First-principles data

| Compound | Symmetry | System | Theory | Remark | Result | lab value |
|---|---|---|---|---|---|---|
| Al4Sb3P | P-43m | (001)-plane biaxial strain: -3% | DFT-PBEsol | - | average volume per atom 26 Å^3/atom | - |
| K2NaMoF6 | Fm-3m | - | DFT-PBE | - | cell parameter a 8.642 Å; crystal density 3.202 g/cc; mean nearest-neighbour distance 2.282 Å | a = 8.501 Å (diffraction), density = 3.2 g/cm³ (elpasolite, powder) |
| MnHgTe2 | P-4m2 | - | DFT-PBEsol | not the ground state | E_form 0.0 eV atom⁻¹ | - |
| InAl3O6 | R-3 | - | LDA (VWN) | - | theoretical lowest direct bandgap 3.893 eV | - |
| Hg3Zn | Pm-3m | - | DFT-PBEsol | - | theoretical band gap Eg 0.0 eV | - |
| potassium chloropalladite | P4/mmm | (001)-plane biaxial strain: +1.5% | rev-vdW-DF2 | without LO-TO splitting | ω_max(Γ) 317 cm-1 | unstrained K2PdCl4 (P4/mmm): highest zone-centre phonon = 336 cm⁻¹ (vibrational spectroscopy) |
| BiSbSe3 | - | two-dimensional structure | DFT-PBE | - | electron affinity χ 5.1 eV | - |
| lead(II) titanate | R3m | +1% [0001] uniaxial strain | PBEsol0 | - | theoretical band gap Eg 4.0 eV | - |
| ilmenite-type manganese metagermanate | - | -3.6% [0001] uniaxial strain | rigid-ion Morse (force field) | - | strain energy 10.28 meV atom⁻¹; axial stress under uniaxial loading (tensile positive) -8.713 GPa | - |
| wurtzite gallium mononitride | P63mc | -1.2% [1-100] uniaxial strain | DFT-PBEsol | - | average strain perpendicular to the loading direction 0.297 % | - |
| HfNb3O8 | Immm | +3.6% biaxial strain in the (010) plane, other dimensions held | DFT-PBE | - | D(E) averaged from about 0.4 eV below to about 0.4 eV above EF 0.605 states/eV per atom; strain energy 50.01 meV atom⁻¹; mean in-plane normal stress in the tension-positive convention 17.03 GPa | - |
| WSSe | P-3m1 | - | optB88-vdW | without LO-TO splitting | ω_max(Γ) 406 cm-1 | WSSe (Janus 2H-type monolayer, P3m1): highest zone-centre phonon = 423 cm⁻¹ (monolayer, 10 K, Raman) |